Calculated properties

Ca2ZrPbO6 [P4/mmm]
functional: DFT (LDA)
lowest zone-center optical phonon frequency (negative if imaginary): -252.2 1/cm

SnSSe [#44], on the lattice of MoSSe
functional: DFT-PBE
calculated energy gap: 0.00 eV
observed: SnSSe (alloy, P-3m1): band gap 1.59 eV (nanostructure, diffuse reflectance)

NaAg2PS4 [#112]
functional: DFT (LDA)
calculated density: 3.925 g/cm^3
average nearest-neighbor distance: 2.233 angstrom
cell parameter a: 5.436 angstrom
unit cell dimension c: 11.40 angstrom

HfZr2V2N5 [R-3m], +1.5% biaxial strain in the (11-20) plane
functional: PET-MAD-S 1.6 (machine-learned potential)
mean atomic volume: 10.8 Å3/atom

Ba3SrTa2O9 [#164], -2% biaxial strain in the (11-20) plane
functional: HSE06@PBE
calculated E_g (direct): 5.253 eV

neodymium oxysulfide [#164]
functional: DFT-PBE
mean atomic volume: 18.4 Å3/atom
observed: volume 18.31 Å³/atom (diffraction)

Sc3AlO6 [#146]
functional: DFT-PBEsol
calculated density: 4.002 g/cm^3
average nearest-neighbor distance: 1.972 angstrom
cell parameter a: 5.185 angstrom
unit cell dimension c: 13.78 angstrom
average Sc-site bond length (6 nearest neighbors): 2.115 angstrom

Sn2GeSi [#25], +1% biaxial strain in the (001) plane
functional: r2SCAN+D3(BJ)
DOS near E_F (about ±0.2 eV): 0.034 states/eV per atom
E_strain: 1.691 meV atom⁻¹
mean in-plane stress σ_∥ (positive = tensile): 0.983 GPa